{"compound": "O'3-NaNiO2", "space_group": "C2/m", "system": "element: Ni", "method": "PBEsol+U+V (U and V by linear response)", "largest moment of an atom by PBEsol+U+V [μB]": 1.14}
{"compound": "Sr2SbTeI5", "space_group": "C2/m", "method": "r²SCAN+rVV10", "volume [Å³ per atom]": 42.5}
{"compound": "Li4Sr3Sb4", "space_group": "Immm", "method": "DFT-PBE", "calculated band gap [eV]": 0.00}
{"compound": "MnCuZn", "space_group": "P-3m1", "method": "DFT-r2SCAN", "largest atomic moment [μB]": 3.81, "magnetisation [T]": 1.14, "size of the spin polarisation at Fermi level [%]": 25, "lead of parallel spins over the best other order [meV per magnetic atom]": 8.5}
{"compound": "SrRu4Sb12", "space_group": "Im-3", "method": "DFT-r2SCAN", "formation energy [eV per atom]": -0.36}
{"compound": "CsCo2FeO6", "space_group": "I-42d", "method": "r²SCAN+U", "largest atomic moment [μB]": 3.53, "magnetisation [T]": 0.00, "lead of parallel spins over the best other order [meV per magnetic atom]": -657}
{"compound": "Gd2NiPt", "space_group": "Fm-3m", "method": "DFT-r2SCAN", "density [g/cm³]": 11.37, "energy above competing phases [meV/atom]": 85, "cohesive energy [eV/atom]": 5.31, "states at Fermi level [per eV per atom]": 0.63}
{"compound": "NaSbSe2", "space_group": "Cc", "method": "DD-r²SCANH with spin-orbit coupling", "excess of the least direct gap over the band gap by DD-r2SCANH [eV]": 0.08}
{"compound": "Ru3Rh2Si5", "space_group": "P4/mmm", "method": "DFT-r2SCAN", "formation energy [eV per atom]": -0.58}
{"compound": "AgYTe2", "space_group": "P-421m", "measured": "density 6.45 g/cm³ (tetragonal, AgGdTe2 type, X-ray)", "method": "DFT-PBE", "density [g/cm³]": 6.26, "energy above competing phases [meV/atom]": -7, "cohesive energy [eV/atom]": 3.82}
{"compound": "LaAuO2(SeO4)", "space_group": "P2/c", "method": "DFT-HSE06", "calculated least direct gap [eV]": 3.62}
{"compound": "YIn2", "space_group": "Imma", "method": "DFT-r2SCAN", "formation energy [eV per atom]": -0.56}
{"compound": "Sr2MnMoO6", "space_group": "P21/c", "method": "r²SCAN+U+rVV10", "calculated band gap [eV]": 1.25}
{"compound": "HgZr2O4F2", "space_group": "C2/m", "method": "r²SCANh", "calculated least direct gap [eV]": 5.20, "density [g/cm³]": 7.12, "energy above competing phases [meV/atom]": 92}
{"compound": "La2B3C5", "space_group": "Amm2", "method": "DFT-PBE", "formation energy [eV per atom]": -0.27}
{"compound": "LuHfPt4Sn2", "space_group": "P63/mmc", "method": "DFT-r2SCAN", "formation energy [eV per atom]": -0.94}
{"compound": "BaMnO4", "space_group": "I41/a", "measured": "BaMnO4 (Pnma): volume 15.10 Å³/atom (diffraction)", "method": "DFT-r2SCAN", "volume [Å³ per atom]": 15.5}
{"compound": "wurtzite MnO", "method": "DFT-r2SCAN", "hole mass in the heaviest direction [mₑ]": 25.23, "density-of-states mass of the holes [mₑ]": 14.98, "holes' distance to the next band at their edge [eV]": 0.11, "holes' least distance to the next band, among the states near their edge [eV]": 0.00}
{"compound": "Cu6TaNbS8", "space_group": "F-43m", "system": "gap: HSE06, wavelength: 589, thickness: 500", "method": "r²SCAN with independent particles and HSE06's gap", "electronic permittivity by independent particles": 6.31}
{"compound": "Na2NiAlO4", "space_group": "P2/m", "method": "r²SCAN+U", "volume [Å³ per atom]": 9.6}
{"compound": "La2Te", "space_group": "I4/mmm", "method": "DFT-PBE", "formation energy [eV per atom]": -0.83}
{"compound": "TiNi6Al", "space_group": "Fm-3m", "method": "DFT-r2SCAN", "formation energy [eV per atom]": -0.43}
{"compound": "Cs2NiF4", "space_group": "I4/mmm", "method": "DFT-r2SCAN", "largest atomic moment [μB]": 1.69, "magnetisation [T]": 0.00, "lead of parallel spins over the best other order [meV per magnetic atom]": -60.1}
{"compound": "Li5Ni3Ga4", "space_group": "P-3m1", "method": "DFT-r2SCAN", "net magnetic moment [μB per atom]": 0.00}
{"compound": "RbCuO", "space_group": "I4/mmm", "method": "DFT-r2SCAN", "formation energy [eV per atom]": -1.06}
{"compound": "NiTeO3·H2O", "space_group": "Ama2", "method": "r²SCAN+U", "net magnetic moment [μB per atom]": 0.00}
{"compound": "NaOH", "space_group": "Imm2", "method": "DFT-HSE06", "calculated least direct gap [eV]": 5.76}
{"compound": "L12 LaTl3", "measured": "formation enthalpy -181 kJ/mol (AuCu3 type, 298 K, calorimetry)", "method": "the RPA on formation and cohesion (on PBEsol's orbitals)", "formation energy by the RPA [eV per atom]": -0.39}
{"compound": "Cs2BaSnI6", "space_group": "P4/mmm", "method": "HSEsol", "formation energy [eV per atom]": -1.39}
{"compound": "Sc2B3C9", "space_group": "Pm", "method": "DFT-PBE", "density [g/cm³]": 2.98, "cohesive energy [eV/atom]": 7.21}
{"compound": "CrCoPt2", "space_group": "P4/mmm", "method": "DFT-PBE", "net magnetic moment [μB per atom]": 0.00}
{"compound": "Sr2ScRuO6", "space_group": "P21/m", "method": "DFT-r2SCAN", "density [g/cm³]": 5.46, "energy above competing phases [meV/atom]": 37, "cohesive energy [eV/atom]": 5.83}